Simulation summary

Sc3RhGa2 (P4/mmm) / GGA-PBEsol / density of states within about 0.2 eV of the Fermi energy: 0.472 states/eV per atom / direction-averaged Drude plasma frequency: 3.757 eV / free-carrier plasma energy in the ab plane: 3.947 eV / c-axis unscreened plasma energy: 3.345 eV / (ρλ)_avg over directions: 16.43 10⁻¹⁶ Ω m² / basal-plane ρλ: 14.71 10⁻¹⁶ Ω m²
Ca2BN2I (R-3m) / PBE0 / calculated E_g: 4.6 eV
TiGe3C4 (R3m) / PET-OMat-S (machine-learned potential) / lowest q = 0 optical phonon frequency ν_opt (minus sign if imaginary): 96.61 cm-1
LiCN (R3m) / PBE0 / calculated E_g: 7.4 eV
TiTa2Mn3 (P4/mmm) / r²SCAN (remark: without LO-TO splitting) / highest-frequency Γ mode without LO–TO splitting: 311 cm-1
SiCO2Cl (C2/m) / LMBJ (remark: doubtful) / hole effective mass m_h* harmonically averaged over directions: 3.219 m_0
Sr2ZnCdO2Se2 (Cm) / SevenNet-0 (machine-learned potential) / compression modulus: 50 GPa
AuAlS2 (R-3m) / PBEsol+D3(BJ) / hole effective mass m_h* harmonically averaged over directions: 0.611 m_0
Al3ZnIn2 (P4/mmm) / rMS-RPBEl (remark: doubtful) / density of states within about 0.2 eV of the Fermi energy: 0.424 states/eV per atom
KBrCl2 (R-3m), on the lattice of RbBrCl2 / vdW-DF2 (remark: without LO-TO splitting) / highest-frequency Γ mode without LO–TO splitting: 230 cm-1
MgCdZn2Te4 (Amm2) / r²SCAN / atomic volume: 33 Å³/atom
CoIrSi4 (R-3m) / GGA-PBEsol / atomic volume: 14 Å³/atom
Li2BaSrSb2 (P-3m1) / GGA-PBEsol / hole effective mass m_h* harmonically averaged over directions: 0.169 m_0 / shear modulus (VRH average): 26.41 GPa / isotropic Young's modulus in the Voigt–Reuss–Hill (VRH) scheme: 62.98 GPa / C11: 78.23 GPa / C12: 13.63 GPa
Sc4Ta4Sn3Ge (I4mm) / vdW-DF3-opt1 / atomic volume: 20 Å³/atom
HfTaGe (P4/nmm) / r2SCAN+SOC / calculated E_g: 0.0 eV
CdYZn4 (P6/mmm), on the lattice of MgYZn4 / r²SCAN / mean nearest-neighbour distance: 2.663 angstrom / average of the 14 shortest interatomic distances from the Cd site: 2.978 angstrom
cadmium tin nitride (I-42d) / PBEsol+SOC / atomic volume: 15 Å³/atom
Zr4GaN3 (Pm-3m) / LDA / atomic volume: 13 Å³/atom
strontium monoxide (P63/mmc) / HSE06 / calculated minimum direct energy gap: 3.932 eV; vs lab value: SrO (NaCl structure, Fm-3m): smallest direct gap 5.79 eV (2 K, at X)
CsLiGeF6 (P312) / GGA-PBEsol / atomic volume: 17 Å³/atom
SrCaMgS3 (C2/c), on the lattice of SrCaMgSe3 / HSE06 (remark: without LO-TO splitting) / highest-frequency Γ mode without LO–TO splitting: 256 cm-1
CuAl2-type Ta2Ni, +1.5% biaxial strain in the (001) plane / r2SCAN+SOC / atomic volume: 16 Å³/atom; vs lab value: unstrained Ta2Ni (I4/mcm): volume 15.69 Å³/atom (diffraction)
TaW5 (Cmmm) / LDA / Debye temperature from elastic constants: 364.4 K
In2GaAlAsSb3 (Cm) / r2SCAN+SOC (remark: doubtful: it includes the strain energy of another functional's geometry) / formation energy from the elements: -0.3 eV/atom
Ba2SrW2O9 (R-3m) / GGA-PBEsol / C44: 54.40 GPa / highest phonon frequency at q = 0 for the cell used in the calculation: 871.4 cm-1 / Poisson's ratio (Voigt–Reuss–Hill average): 0.270 / isotropic aggregate V_P: 5.067 km s⁻¹ / aggregate shear-wave velocity V_S: 2.845 km s⁻¹ / Debye temperature from elastic constants: 395.5 K
Al4SiGe3P4 (Cm) / HSE06 / calculated E_g: 1.3 eV
YZrGe (P4/nmm) / vdW-DF3-opt2 / density of states within about 0.2 eV of the Fermi energy: 0.879 states/eV per atom
B2CTe (I-42d) / MACE-MPA-0 (machine-learned potential) / shear modulus (VRH average): 106.7 GPa / isotropic Young's modulus in the Voigt–Reuss–Hill (VRH) scheme: 265.6 GPa / C11: 293.6 GPa / C12: 97.59 GPa / C13: 131.3 GPa / C33: 252.7 GPa
Ca2LaTaO6 (R-3) / GGA-PBEsol (remark: without LO-TO splitting) / highest-frequency Γ mode without LO–TO splitting: 752 cm-1
PtPbPO6 (P312) / r²SCAN / formation energy from the elements: -1.3 eV/atom
HfV3B8 (P6/mmm) / PET-OMat-S (machine-learned potential) / formation energy from the elements: -0.8 eV/atom
zinc-blende AlP (F-43m) / GFN1-xTB (tight binding) / atomic volume: 21 Å³/atom